r2SCAN meta-GGA run on Mn3Ir2Al3 [P-6m2] finished: magnetic moment per atom = 1.5 μ_B/atom
GGA-PBEsol run on CoMg [P-6m2] finished: magnetic moment per atom = 0.6 μ_B/atom
GGA-PBE run on KMnP [P4/nmm], under an applied pressure of 2 GPa (remark: not the ground state) finished: magnetic moment per atom = 0.5 μ_B/atom
GGA-PBEsol run on CuAlCr4S8 [F-43m], under biaxial strain of +1.5% in the (001) plane, other dimensions fixed finished: magnetic moment per atom = 0.9 μ_B/atom
GGA-PBE run on TaMnZnAl9 [P-6m2] finished: magnetic moment per atom = 0.1 μ_B/atom
r2SCAN meta-GGA run on TaVO4 [Cmmm], at the lattice parameters of TaNbO4 finished: magnetic moment per atom = 0.3 μ_B/atom
GGA-PBE run on Mn3Cu3AsP2 [P-62m] (remark: not the ground state) finished: magnetic moment per atom = 1.0 μ_B/atom
LAK run on AuCo2Sn [P-6m2], ferromagnetic finished: magnetic moment per atom = 0.7 μ_B/atom
PBE+U run on Ba2FeHg2F10 [C2/m] finished: magnetic moment per atom = 0.3 μ_B/atom
PW91 run on LaCrGe3 [P63/mmc], -2% equibiaxial strain in (0001) finished: magnetic moment per atom = 0.3 μ_B/atom; vs experiment: unstrained LaCrGe3 (hexagonal, P63/mmc): saturation moment per atom = 0.25 μB
PBE+U run on EuLaZn5Sn [Cmcm] finished: magnetic moment per atom = 0.0 μ_B/atom
PBEsol+U run on Sr2MnSnO6 [I4/m] finished: magnetic moment per atom = 0.3 μ_B/atom
GGA-PBEsol run on PdCoNi6 [R-3m] finished: magnetic moment per atom = 0.7 μ_B/atom
LAK run on nickel monoaluminide [P-6m2], at the lattice parameters of NiPt finished: magnetic moment per atom = 0.0 μ_B/atom
GGA-PBEsol run on NdOBr [Cmme], +0.75% uniaxial strain along [100] finished: magnetic moment per atom = 0.0 μ_B/atom
GGA-PBEsol run on CoFe [Pm-3m], +2% uniaxial strain along [111] finished: magnetic moment per atom = 2.2 μ_B/atom; vs experiment: unstrained CoFe (Pm-3m): saturation moment per atom = 2.42 μB (ordered alloy)
GGA-PBE run on fcc cobalt metal finished: magnetic moment per atom = 1.7 μ_B/atom; vs experiment: saturation moment per atom = 1.7 μB (fcc, approximate value)
GGA-PBEsol run on Ti6Co3Al7 [Pmm2], under an applied pressure of 10 GPa finished: magnetic moment per atom = 0.0 μ_B/atom
LDA (VWN) run on Mn2IrCo [C2/m] (remark: not the ground state; doubtful) finished: magnetic moment per atom = 0.0 μ_B/atom
GGA-PBE run on copper dioxide [Fd-3m], -1% equibiaxial strain in (001) finished: magnetic moment per atom = 0.3 μ_B/atom
GGA-PBEsol run on Li2VCoS4 [C2/m] finished: magnetic moment per atom = 0.2 μ_B/atom
AM05 run on CoCu [R-3m] finished: magnetic moment per atom = 0.8 μ_B/atom
PBE+D3(BJ) run on W2TaReS8 [P-6m2], +2% [11-20] uniaxial strain, lateral dimensions fixed finished: magnetic moment per atom = 0.0 μ_B/atom
GGA-PBEsol run on La2FeCoO6 [P-1], [100] axis strained uniaxially by +3% finished: magnetic moment per atom = 0.5 μ_B/atom
GGA-PBE run on Fe2Pt3Ni [P2/m], +4.5% shear, axes [001] and [010] finished: magnetic moment per atom = 1.3 μ_B/atom
r2SCAN meta-GGA run on Ba3ZnMnO6 [R-3c] finished: magnetic moment per atom = 0.0 μ_B/atom
r²SCAN+rVV10 run on VMoSe3S [P3m1] finished: magnetic moment per atom = 0.2 μ_B/atom
GGA-PBEsol run on Mn3SnP [R-3m] finished: magnetic moment per atom = 0.0 μ_B/atom
HSE06 hybrid DFT run on Na2MnCl4 [Pbam], [001] axis strained uniaxially by +3% finished: magnetic moment per atom = 0.7 μ_B/atom
PBEsol+U run on Cd2MnZnS4 [Cm] finished: magnetic moment per atom = 0.6 μ_B/atom
r2SCAN meta-GGA run on KCo2SnF9 [C2/c] finished: magnetic moment per atom = 0.0 μ_B/atom
PBE+U run on LuVMn6O12 [C2/m] finished: magnetic moment per atom = 1.3 μ_B/atom